First-principles data

Crystal & Symmetry & System & experimental value & Functional & Remark & Result \\
\hline
monoclinic MnNPV & No. 9 & (001)-plane biaxial strain: +1.6% & - & GGA-PBEsol & - & calculated energy gap 0.00 eV \\
trigonal S$_{4}$SnV & No. 156 & (0001)-plane biaxial strain: -2.25% & - & DFT-LDA & - & largest atomic spin magnetic moment 1.221 Bohr magnetons \\
NiAs-type CrTe & No. 194 & AFM, alternating (10$\bar{1}$0) planes & CrTe (B8_1 (NiAs type), P63/mmc): band gap 0 eV (metallic, no gap) & GGA-PBE & - & calculated energy gap 0.00 eV \\
CoPd & P-6m2 & -1.5% uniaxial strain along [0001] & - & EAM (force field) & without LO-TO splitting & highest-frequency Γ mode without LO–TO splitting 273 cm^-1 \\
monoclinic Al$_{6}$TiW & No. 12 & -1.5% strain applied along the [010] axis & - & r²SCAN & - & lattice parameter a 9.230 Å; lattice constant b 3.721 Å; unit-cell parameter c 7.674 Å; theoretical density 5.446 g/cc; avg. NN distance r$_{NN}$ 2.669 Å; shortest Ti–neighbor distance in the first coordination shell 2.670 Å \\
rhombohedral ordered AlP$_{0.2}$As$_{0.6}$Sb$_{0.2}$ & No. 160 & - & - & GGA-PBEsol & - & shear sound speed (polycrystalline) 3.229 km s⁻¹; θ$_{D}$ from elastic constants 373.4 K \\
HfSi2O6 & C222 & +4.5% shear strain between [001] and [100] & - & GGA-PBE & - & CBM effective mass 0.58 m₀ \\
FeB-type SiTi & No. 62 & -1% strain applied along the [010] axis & SiTi (Pnma): a = 6.55, b = 3.64, c = 4.99 Å (published cell of synthetic SiTi, on the paper's own axes); unstrained SiTi (FeB type, Pnma): density 4.34 g/cm³ & DFT-LDA & - & lattice parameter a 6.439 Å; lattice constant b 3.558 Å; unit-cell parameter c 4.935 Å; theoretical density 4.463 g/cc; avg. NN distance r$_{NN}$ 2.445 Å; shortest Si–neighbor distance in the first coordination shell 2.368 Å \\
Re2Si & P63/mmc & - & - & MACE-MPA-0 (machine-learned potential) & - & lowest q = 0 optical phonon frequency ν$_{opt}$ (minus sign if imaginary) -121.7 cm^-1 \\
orthorhombic CaO$_{4}$Zn$_{3}$ & No. 38 & - & - & GGA-PBE & doubtful & hole conductivity effective mass (directional harmonic mean) 0.727 m₀ \\
Co4MgPb & P-6m2 & at 10 GPa & - & DFT-LDA & - & DOS within ~0.2 eV of E$_{F}$ 1.699 states/eV per atom; spin polarization near the Fermi level -61.45 %; largest atomic spin magnetic moment 1.245 Bohr magnetons \\
AgAl & P-6m2 & - & - & GGA-PBE & - & bulk resistivity × MFP, basal plane 11.97 10⁻¹⁶ Ω m²; ρ × λ parallel to the c axis 11.86 10⁻¹⁶ Ω m² \\
orthorhombic ordered Zr$_{0.5}$Ti$_{0.5}$Si & No. 26 & (001)-plane biaxial strain: +2.4% & - & GGA-PBEsol & - & lattice parameter a 3.789 Å; lattice constant b 5.262 Å; unit-cell parameter c 6.609 Å; theoretical density 4.921 g/cc; avg. NN distance r$_{NN}$ 2.562 Å; shortest Si–neighbor distance in the first coordination shell 2.461 Å \\
Zr2AgCuSi4 & P-4m2 & +1% uniaxial strain along [110] & - & rSCAN & - & DOS within ~0.2 eV of E$_{F}$ 0.384 states/eV per atom \\
orthorhombic CoCs$_{2}$O$_{4}$Si & No. 36 & - & - & r²SCAN & - & magnetic moment 0.00 Bohr magnetons per atom \\
cubic AgAlLi$_{2}$ & No. 216 & - & - & rev-vdW-DF2 & - & single-crystal elastic constant C44 48.39 GPa; Poisson's ratio (Hill) 0.267; longitudinal wave speed c$_{L}$ in a polycrystal 4.705 km s⁻¹; shear sound speed (polycrystalline) 2.654 km s⁻¹; θ$_{D}$ from elastic constants 350.9 K \\